Compound  Space group  System  Theory  Remark  Result  expt.
CsBH₄ (cesium tetrahydridoborate)  No. 216  -  evGW0@r2SCAN  -  calculated min. direct gap 9.190 eV  -
ordered Cd₀.₂₅Zn₀.₇₅S₀.₇₅Te₀.₂₅  No. 8  -  HSE  -  calculated energy band gap 1.2 eV  -
AgCd₂GaS₄  No. 31  -  TPSS  -  calculated largest gap near E_F 1.296 eV; calculated HOMO-LUMO energy gap ΔE_HL 1.296 eV  band gap = 2.15 eV (300 K)
Sc₃O  No. 167  (101̄0)-oriented surface, 8.1 Å thick  HSE  -  calculated energy band gap 0.0 eV  -
rock-salt InAs  Fm-3m  Pd substituting for In, 1 in 16  r²SCAN  -  cell length a 5.658 Å; average nearest-neighbor distance at the 6-coordinate dopant site 2.586 Å; relative variation of the volume per atom -1.364 %  -
benitoite-type BaSi₄O₉  -  Ir atom occupying a Si lattice site (4-fold site), substituted fraction x = 1/8  r²SCAN  -  energy of substitution 9.0 eV  -
Cs₂PdBi₂  No. 63  -  HSE12  -  calculated energy band gap 1.2 eV  -
HfTa2Se6  C2/m  -  r2SCAN+D3(BJ)  -  enthalpy of formation -1.1 eV per atom  -
TiMo2Al  F-43m  -  vdW-DF-cx  -  electronic density of states near the Fermi level (within about 0.2 eV) 1.070 states/eV per atom; mean Fermi velocity ⟨v_F⟩ 2.452 10⁵ m/s  -
PuOBr (plutonium(III) oxybromide)  No. 129  (100)-oriented surface, 4.0 Å thick  optPBE-vdW  -  maximum local spin moment 5.001 Bohr magnetons  -
scheelite-type calcium molybdenum oxide  -  Zn atom occupying a Mo lattice site, substituted fraction x = 1/4  GGA-PBEsol  doubtful: it relaxed to a cell whose proportions differ from the given one's by over 8%  energy of substitution 11.0 eV  -
Hf₂MoIn  No. 123  -  MGGAC  -  electronic density of states near the Fermi level (within about 0.2 eV) 0.501 states/eV per atom; mean Fermi velocity ⟨v_F⟩ 4.377 10⁵ m/s  -
Ti₃MoIr₂  No. 65  -  N12  -  calculated energy band gap 0.0 eV  -
TaW₅Mo₆  No. 71  (001)-oriented surface, 13.4 Å thick  HSE  -  electronic density of states near the Fermi level (within about 0.2 eV) 0.458 states/eV per atom  -
ordered Hg₀.₅Zn₀.₅Se₀.₂₅Te₀.₇₅  No. 156  (112̄0)-oriented surface, 4.4 Å thick  PET-OMAD-S (machine-learned potential)  -  surface formation energy 0.2 J/m^2  -
MoSeTe  No. 186  2D sheet, layer count 2  HSE  doubtful  average electron effective mass 0.56 mₑ  -
ZrSn₄S₆Se₄  No. 156  Te atom occupying a S lattice site (site 4 of 6), substituted fraction x = 1/18  r2SCAN+rVV10  doubtful: it includes the strain energy of another functional's geometry  energy of substitution 0.8 eV  -
BiTe₂  No. 12  neutral Bi vacancy defect (site 1 of 2), supercell of 36 atoms, under tellurium-rich conditions  HSE06+D3(BJ)  doubtful: it includes the strain energy of another functional's geometry  defect formation enthalpy ΔH_f 1.9 eV  -
Sc₇Cl₁₂  No. 148  Y atom occupying a Sc lattice site (6-fold site), substituted fraction x = 1/14  GGA-PBEsol  -  electronic density of states near the Fermi level (within about 0.4 eV) 0.698 states/eV per atom  -
Sc₅Co₂Ag  No. 69  neutral Sc-on-Co antisite, 32-atom supercell, elemental reference states  GGA-PBEsol  -  defect formation enthalpy ΔH_f 2.1 eV  -
PtCu3  Pm-3m  Re substituting for Pt, 1 in 8  SG4  doubtful: it includes the strain energy of another functional's geometry  energy of substitution 2.7 eV  -
Pb₄Sn₃S₇  No. 44  neutral Sn-on-S antisite (site 3 of 7), 28-atom supercell, elemental reference states  AM05  doubtful: it includes the strain energy of another functional's geometry  defect formation enthalpy ΔH_f 2.3 eV  -
MnNi₂  No. 141  (001)-oriented surface, 10.8 Å thick  GGA-PBEsol  doubtful  degree of spin polarisation around E_F 35.09 %  -
K₄CdBi₂  No. 166  (112̄0)-oriented surface, 6.1 Å thick  DFT-LDA  -  CBM depth below vacuum 2.3 eV  -
CsMgAgSe₂  No. 12  neutral Ag vacancy defect, 30-site supercell  GGA-PBEsol  -  total spin moment per cell 0.999 Bohr magnetons; maximum local spin moment 0.251 Bohr magnetons  -
Zr₂Pt₃Si₄  No. 64  (110)-oriented surface, 10.1 Å thick  GGA-PBEsol  -  workfunction 4.6 eV  -
Mo2CoAl9  P1  neutral Co-on-Al antisite (site 1 of 5), 36-atom cell, from the pure elements  GGA-PBEsol  -  defect formation enthalpy ΔH_f 0.2 eV  -
La₂Ir₃PtSn₄  No. 115  neutral Sn vacancy defect (site 2 of 3), 30-atom supercell, elemental reference states  MACE-MPA-0 (machine-learned potential)  -  defect formation enthalpy ΔH_f 2.5 eV  -
Y₂CuAs₂  No. 194  La atom occupying an Y lattice site, substituted fraction x = 1/12  PET-MAD-S 1.6 (machine-learned potential)  -  energy of substitution 0.0 eV  -
TiAu₄  No. 87  (101)-oriented surface, 13.5 Å thick  HSE  -  workfunction 5.0 eV  -
A15 V3As  Pm-3n  -  GGA-PBEsol  -  electronic density of states near the Fermi level (within about 0.4 eV) 0.812 states/eV per atom  -
Y₂IrPd₃Ga₄  No. 115  Ag atom occupying an Ir lattice site, substituted fraction x = 1/4  HSE  -  electronic density of states near the Fermi level (within about 0.4 eV) 0.440 states/eV per atom  -